According to vdW-DF-C09, Mg2Ni3Si in R-3m, No. 166 (uniaxial strain ∥ [0001]: -1%) has an electronic density of states near the Fermi level (within about 0.2 eV) of 0.379 states/eV per atom.

According to DFT-PBEsol, NaAlSe2 in I4/mcm, No. 140 has a bulk modulus B of 32 GPa.

At the DFT (LDA) level, MgSc2Ir in P4/mmm shows an E_f of -0.6 eV/atom.

According to DFT-PBEsol, Zr2CuAs2 in P6_3/mmc, No. 194 has an electronic density of states near the Fermi level (within about 0.2 eV) of 0.509 states/eV per atom, an arithmetic mean of the Voigt and Reuss shear moduli of 57.85 GPa, a Young's modulus (Voigt–Reuss–Hill average) of 152.1 GPa, an elastic stiffness constant C11 of 219.5 GPa, an elastic stiffness constant C12 of 113.2 GPa and an elastic stiffness constant C13 of 109.6 GPa.

According to PET-OMat-S+D3(BJ) (machine-learned potential), Ag2SiSeTe2 in Cmc2_1, No. 36 has a min. optical phonon freq. at Γ (imag. as negative) of 14.60 cm-1.

According to PBEsol+SOC, VSnS3Se in P3m1 (remark: doubtful: the run may have ended in a false, metastable or unconverged electronic or spin state) has a maximum local spin moment of 0.974 Bohr magnetons.

At the r2SCAN50 level, α-WO3 in P4/nmm, No. 129 (sheared by +4.5% between the [100] and [001] axes) shows a calculated minimum direct band gap of 4.726 eV. Measurements on unstrained WO3 (P21/c) find a smallest direct gap of 3.5 eV (direct optical gap, photoelectrochemical).

According to DFT-PBEsol, ordered PbS0.2Se0.4Te0.4 in R-3m, No. 166 (43% unlike-species pairs, R-3m ordering) (remark: doubtful) has a hole eff. mass (directional harmonic avg.) of 0.110 m0.

At the DFT-HSE06 level, Rh5PtNi4 in P3m1 (-2.4% uniaxial strain along [0001]) shows a calculated band gap Eg of 0.0 eV.

At the SCAN+rVV10 level, CaAgZnSi2 in C2, No. 5 shows an electronic density of states near the Fermi level (within about 0.4 eV) of 0.199 states/eV per atom.

According to DFT-r2SCAN, ordered Sc0.6Al0.2Ga0.2N in Imm2, No. 44 has an E_f of -1.6 eV/atom.

According to N12-SX, MgSnS2 in P4/nmm has a calculated minimum direct band gap of 1.421 eV and a median photon energy of the optical transitions of 4.432 eV.

According to rev-vdW-DF2, SnZnSi2O6 in R3, No. 146 has a hole eff. mass (directional harmonic avg.) of 0.991 m0 and a median photon energy of the optical transitions of 7.745 eV.

According to WC, Fe6InSi in P-6m2, No. 187 (remark: doubtful: it includes the strain energy of another functional's geometry) has an E_f of 0.0 eV/atom.

According to DFT-HSE06, ordered Ta0.5Nb0.5Co2 in P6_3mc, No. 186 has an electronic density of states near the Fermi level (within about 0.4 eV) of 0.490 states/eV per atom, a degree of spin polarisation around EF of 0.60 % and a maximum local spin moment of 2.162 Bohr magnetons.

At the SevenNet-l3i5 (machine-learned potential) level, Mg2Y3Tl in P-3m1, No. 164 shows a min. optical phonon freq. at Γ (imag. as negative) of 57.55 cm-1.

At the DFT-HSE06 level, ZnPo in P63mc (+3% biaxial strain in the (0001) plane) shows a volume per atom of 33 A^3/atom. Experimentally, unstrained ZnPo (F-43m) has a volume of 31.39 Å³/atom (diffraction).

At the GLLB-SC level, SrPbZn2Cl8 in I-4, No. 82 (remark: doubtful) shows an electron band mass of 0.94 m0.

According to DFT-HSE06, CaTeO3 in P2_1/c, No. 14 has a calculated band gap Eg of 4.7 eV.

At the DFT-PBEsol level, BAlSb2 in Cm, No. 8 shows a volume per atom of 19 A^3/atom.

According to DFT-HSE06, Mn3P in I-4 has a calculated band gap Eg of 0.0 eV. When it is measured, the band gap is 0 eV (a metal, no gap).

According to DFT-r2SCAN, La2GaO2 in I4/mmm, No. 139 has a density ρ of 5.576 g/cm³, an average nearest-neighbour interatomic distance of 2.619 Å, a lattice constant a of 4.060 Å, a unit-cell edge length c of 13.71 Å and a mean bond length between the Ga site and its 20 nearest neighbours of 3.855 Å.

According to PET-MAD-S 1.6 (machine-learned potential), NbAuAl in P63/mmc has a min. optical phonon freq. at Γ (imag. as negative) of 63.03 cm-1.

According to DFT-PBEsol, Zr2Sn in P4/nmm, No. 129 (at the lattice parameters of Zr2Ge) has an electronic density of states near the Fermi level (within about 0.2 eV) of 0.568 states/eV per atom, an arithmetic mean of the Voigt and Reuss shear moduli of 42.36 GPa, a Young's modulus (Voigt–Reuss–Hill average) of 117.9 GPa, an elastic stiffness constant C11 of 197.1 GPa, an elastic stiffness constant C12 of 188.0 GPa and an elastic stiffness constant C13 of 133.2 GPa.

According to DFT (LDA), Ti2FePtCo2Al2 in P-4m2, No. 115 has an electronic density of states near the Fermi level (within about 0.2 eV) of 0.629 states/eV per atom, a degree of spin polarisation around EF of 9.28 % and a maximum local spin moment of 0.571 Bohr magnetons.

According to GLLB-SC, GaAl2As3 in P3m1, No. 156 has an electron band mass of 0.10 m0.

At the DFT-r2SCAN level, TaRhAl5 in P4/mmm, No. 123 shows an E_f of -0.5 eV/atom.

At the HISS level, WReS2Te2 in Cm (at 6 GPa) shows a calculated band gap Eg of 0.0 eV.

At the DFT (LDA) level, Pb5SnS5Te in P3m1, No. 156 ((0001)-plane biaxial strain: -1.5%) shows a calculated band gap Eg of 0.0 eV.

At the SevenNet-l3i5+D3(BJ) (machine-learned potential) level, Bi2TeI in R-3m, No. 166 ((0001)-plane biaxial strain: -1.6%) shows a volume per atom of 36 A^3/atom.

At the vdW-DF-cx level, NaAlSi in P4/nmm, No. 129 ((001)-plane biaxial strain: +2%) shows an electronic density of states near the Fermi level (within about 0.2 eV) of 0.146 states/eV per atom, a strain energy Es of 5.174 meV per atom and a mean in-plane normal stress in the tension-positive convention of 1.942 GPa.

At the DFT-PBEsol level, Pb3ZnS2Se2 in P3m1, No. 156 shows an electron band mass of 0.48 m0.